## ZrZn3 [P63/mmc], (0001) surface, slab: large
RPBE results
E$_{ads}$(H) from RPBE: -0.34 eV

## Cu7Al [Fm-3m], (100) surface, slab: large
the study of adsorption in BEEF-vdW (on RPBE's structures) results
standard deviation of the sulfur adsorption energy over the BEEF-vdW ensemble: 0.18 eV

## intermetallic LaYPd$_{4}$ [F$\bar{4}$3m, cubic]
r2SCAN meta-GGA results
K$_{0}$: 122 GPa

## S$_{28}$SiSn$_{4}$Y$_{12}$ [P1, triclinic]
r2SCAN+rVV10 results
density: 4.15 g cm⁻³
cohesive energy of the solid: 5.25 eV/atom

## tantalum molybdenum oxide Ta$_{2}$Mo$_{2}$O$_{11}$ [R$\bar{3}$m, rhombohedral]
r2SCAN meta-GGA results
ε$_{∞}$ (r2SCAN): 4.15

## Y2GaSi [P21/m]
r2SCAN meta-GGA results
E$_{form}$: -0.86 eV/atom

## indium fluoride InF$_{3}$ [R$\bar{3}$c, rhombohedral], NM calculation
r2SCAN+rVV10 results
cell volume per atom: 14.0 Å³/atom
measured: InF3 (R-3c): volume 15.19 Å³/atom (diffraction)

## Sn5Te7 [C2/m], interstitial O
r2SCAN+rVV10 results
binding energy for single-O insertion: 1.22 eV
partial atomic volume of a single added O atom: 14.1 Å^3
net spin moment change of the simulation cell after inserting one oxygen atom: 0.00 μB